Computed values

compound	space group	case	experiment	method	remark	result
cubic SrTiO3	Pm-3m	no spin	SrTiO3 (Pm-3m): volume = 11.85 Å³/atom (diffraction)	PBE	-	volume per atom 12.2 Å³/atom
IrSi3As3	Cm	-	-	r²SCAN	-	total magnetic moment per atom 0.00 Bohr magnetons per atom
UHfN2	R-3m	-	-	r²SCAN	-	highest magnetic moment on any atom 1.63 μB; magnetization 0.47 T; absolute spin polarisation at the Fermi level 8 %; E(lowest non-FM order) − E(FM) 4 meV per magnetic atom
Pd2AgSn	Fm-3m	-	-	the RPA on formation and cohesion (on PBEsol's orbitals)	-	cohesive energy in the random-phase approximation 3.67 eV/atom
VRh4Pt4	I4/mmm	-	-	r²SCAN	-	density ρ 16.08 g/cc; energy above the lowest-energy combination of other phases -63 meV atom⁻¹; cohesion energy 5.77 eV/atom; electronic DOS g(E_F) 0.76 per eV per atom
Fe4O3(PO4)2	P-1	-	-	PBE	-	total magnetic moment per atom 0.00 Bohr magnetons per atom
LuNiC2	Amm2	-	-	PBE	-	total magnetic moment per atom 0.00 Bohr magnetons per atom
elpasolite (dipotassium sodium aluminum hexafluoride)	-	-	-	r²SCAN	-	shear modulus 34 GPa; Young's modulus 84 GPa
β-sodium ferrite	-	-	formation enthalpy = -698.3 kJ/mol (orthorhombic, 298 K)	r²SCAN	-	E_form -1.80 eV/atom
VP2O7	C2/c	-	-	r2SCAN+U	the magnetic order is undecided	total magnetic moment per atom 0.00 Bohr magnetons per atom
Mg2CdZnS4	Pm	-	-	HSEsol	-	volume per atom 22.1 Å³/atom
NiCrO3	R-3	-	-	r²SCAN	-	volume per atom 9.4 Å³/atom
CuHf2N3	Cmc2_1	-	-	HSE06	-	volume per atom 14.1 Å³/atom
Rb3SrLa3Se7	R3m	-	-	r2SCAN+rVV10	-	E_form -2.10 eV/atom
NiO(OH)	Pmn21	-	NiO(OH) (phase not stated): optical gap = 1.75 eV (approximate, n-type, charged electrode material, optical absorption)	r2SCAN+U+rVV10	-	theoretical bandgap 0.00 eV
silicon tetrahydride (SiH4)	P2_13	-	-	r2SCAN+D3	-	E_form 0.01 eV/atom